DFT results

With WC, we obtain for SrTe3 (space group P-421m) a volume of 31.2 Å3/atom.

With r2SCAN, we obtain for BeHg3Te2S2 (space group Cmm2) a volume of 27.1 Å3/atom.

With r2SCAN, we obtain for Sn6CuAg5 (space group R-3) a volume of 22.4 Å3/atom.

With PBEsol, we obtain for Ti4MnIr (space group P4/mmm) a volume of 14.4 Å3/atom.

Calculations on CsClF6 (space group R-3) with r2SCAN yield a volume of 17.2 Å3/atom.

Calculations on WIr2Al (space group P4/mmm) with r2SCAN yield a volume of 14.1 Å3/atom.

With MACE-MPA-0 (machine-learned potential), we obtain for BaGa4O7 (space group P63/m) a volume of 13.3 Å3/atom.

With HSEsol, we obtain for Mg2HgZnS4 (space group I-42m) a volume of 22.1 Å3/atom.

Calculations on Sc4BiSbS2 (space group C2/c) with r2SCAN yield a volume of 22.2 Å3/atom.

Calculations on Y3Pd4Ga4 (space group Immm) with PBEsol yield a volume of 18.5 Å3/atom.

With HSE06, we obtain for MgHfTiAg (space group Cmm2) a volume of 19.5 Å3/atom.

Calculations on HfVAu4 (space group P4/mmm) with PET-OMat-S (machine-learned potential) yield a volume of 17.8 Å3/atom.

Calculations on Ba3FeNb2O9 (space group P-3m1) with HSE06 yield a volume of 13.7 Å3/atom.

Calculations on Zr2NbSb (space group P4/mmm) with r²SCAN+SOC yield a volume of 21.1 Å3/atom.

Calculations on Mg4La3 (space group I4/mmm) with MACE-MPA-0 (machine-learned potential) yield a volume of 29.8 Å3/atom.

With PET-OMat-S+D3(BJ) (machine-learned potential), we obtain for Zn4As5P3 (space group P1) a volume of 21.9 Å3/atom.

Calculations on Sr4P2ClBr (space group P2/m) with PET-OMAD-S (machine-learned potential) yield a volume of 29.8 Å3/atom.

With r2SCAN, we obtain for Nb4W3Mo2 (space group P-3m1) a volume of 16.7 Å3/atom.

Calculations on NiPtCu6 (space group P4/mmm) with EAM (force field) yield a volume of 11.6 Å3/atom.

Calculations on ScTeCl (space group Pmmn) with HSE06+D3 yield a volume of 29.1 Å3/atom.

With PBEsol, we obtain for Sc3GaO (space group Cmcm) a volume of 16.2 Å3/atom.

With r²SCAN+SOC, we obtain for Ti4TaRu5 (space group P4/mmm) a volume of 14.7 Å3/atom.

With r2SCAN, we obtain for TaTiMn4Al2 (space group P4/mmm) (remark: doubtful) a volume of 14.5 Å3/atom.

Calculations on CaZn2Al2 (space group P4/nmm) with r²SCAN+D3(BJ) yield a volume of 18.8 Å3/atom.

Calculations on GaAlSb2 (space group Pmn21) with HSE06 yield a volume of 29.1 Å3/atom.

With PBEsol, we obtain for Nb3Mo2CrC4N2 (space group C2/m) (remark: not the ground state; doubtful) a volume of 10.3 Å3/atom.

Calculations on NbCr2Se2S4 (space group Cm) with rev-vdW-DF2 yield a volume of 18.7 Å3/atom.

Calculations on Tl2CdSiTe4 (space group I-42m) with PBEsol yield a volume of 30.3 Å3/atom.

With PET-OMat-S (machine-learned potential), we obtain for UAu2 (space group P6/mmm) (remark: not the ground state) a volume of 20.7 Å3/atom. Experimentally, it has a volume of 20.31 Å³/atom (diffraction).

With LDA, we obtain for Al4As3P (space group Pm-3m) a volume of 17.3 Å3/atom.

Calculations on In2PSb (space group C2) with PBEsol yield a volume of 29.7 Å3/atom.

With PBEsol, we obtain for Au2CuSn4 (space group C2/m) a volume of 22.3 Å3/atom.